{"compound": "BaZrN2", "space_group": "P4/nmm", "system": "start: r²SCAN", "method": "G0W0 from r2SCAN", "G0W0-corrected r2SCAN minimum direct band gap [eV]": 2.22, "direct QP gap minus fundamental QP gap (G_0W_0 from r2SCAN) [eV]": 0.00, "experimental value": "smallest direct gap = 1.99 eV (298 K, diffuse reflectance)"}
{"compound": "Cs2NaSbSe4", "space_group": "I-42m", "method": "G0W0 from r2SCAN", "G0W0-corrected r2SCAN minimum direct band gap [eV]": 3.39, "direct QP gap minus fundamental QP gap (G_0W_0 from r2SCAN) [eV]": 0.01}
{"compound": "NaTaO3", "space_group": "R3c", "method": "G0W0 from r2SCAN", "G0W0-corrected r2SCAN minimum direct band gap [eV]": 4.86, "direct QP gap minus fundamental QP gap (G_0W_0 from r2SCAN) [eV]": 0.00, "experimental value": "NaTaO3 (orthorhombic perovskite, Pnma): band gap = 4.0 eV"}
{"compound": "MgGaAlSe4", "space_group": "I-4", "method": "G0W0 from r2SCAN", "G0W0-corrected r2SCAN minimum direct band gap [eV]": 3.92, "direct QP gap minus fundamental QP gap (G_0W_0 from r2SCAN) [eV]": 0.00}